Computed values

Within hybrid DFT (HSE06), BaWS4 (barium tungsten sulfide) (I41/a, #88) is found to have a calculated band gap E_g of 2.3 eV.
intermetallic Sr4ZnIn (P4/mmm, #123) was studied in DFT-PBEsol (remark: without LO-TO splitting), where its top zone-centre optical mode equals 116 cm^-1.
PbTi2O5 (Pmmn) (at 3 GPa) was studied in DFT (r2SCAN), where its lowest zone-center optical phonon frequency (negative if imaginary) equals 38.52 cm^-1, its average high-frequency dielectric constant equals 5.537 and its isotropically averaged refractive index n(λ → ∞) equals 2.353.
Within hybrid DFT (HSE06), CaCuO2 (calcium copper oxide) (P4/mmm, #123) (+2% uniaxial strain along [100]) is found to have a DOS near E_F (about ±0.2 eV) of 0.141 states/eV per atom, an energy difference ΔE with respect to the unstrained lattice of 2.543 meV/atom and an axial stress under uniaxial loading (tensile positive) of 3.482 GPa.
La6Al2O (lanthanum aluminum oxide) (Fm-3m, #225) (+0.75% uniaxial strain along [110]) was studied in DFT (r2SCAN), where its calculated band gap E_g equals 0.0 eV.
Within DFT (r2SCAN), intermetallic Hf5Cd (P4/mmm, #123) (-1% uniaxial strain along [100]) is found to have a V/N of 22 Å³ per atom.
Within WC, TiHfN2 (titanium hafnium nitride) (R-3m, #166) is found to have a DOS near E_F (about ±0.2 eV) of 0.400 states/eV per atom and a ⟨v_F⟩ of 6.403 10⁵ m/s.
Within DFT-PBEsol, intermetallic AuCu (P-6m2, #187) is found to have an E_f of 0.0 eV per atom. When AuCu (phase not stated) is measured, the formation enthalpy is -4.46 kcal/mol, or -0.0967 eV/atom (298.15 K).
Within hybrid DFT (HSE06), hexagonal Pd2Ge is found to have a lowest zone-center optical phonon frequency (negative if imaginary) of 56.12 cm^-1.
SnGeSeTe (R3m, #160) (-3% biaxial strain in the (0001) plane) was studied in DFT (r2SCAN), where its energy difference ΔE with respect to the unstrained lattice equals 12.06 meV/atom and its half-trace of the in-plane stress tensor (compression negative) equals -2.166 GPa.
intermetallic TiAl3 (Pmmm, #47) (on the lattice of NiAl3) was studied in DFT-PBEsol, where its room-temperature resistivity equals 21 μΩ-cm. In experiments on unstrained TiAl3 (phase not stated), the resistivity is 16.5 μΩ cm (fused sample).
Rb2PtI6 (Fm-3m) was studied in DFT-PBEsol, where its ρ_calc equals 5.433 g/cc, its average nearest-neighbour interatomic distance equals 2.952 angstrom, its unit-cell edge length a equals 11.13 angstrom and its I-site bond distance averaged over the first neighbor shell equals 2.670 angstrom. Experimentally, Rb2PtI6 (Fm-3m) has a = 11.217 Å (diffraction).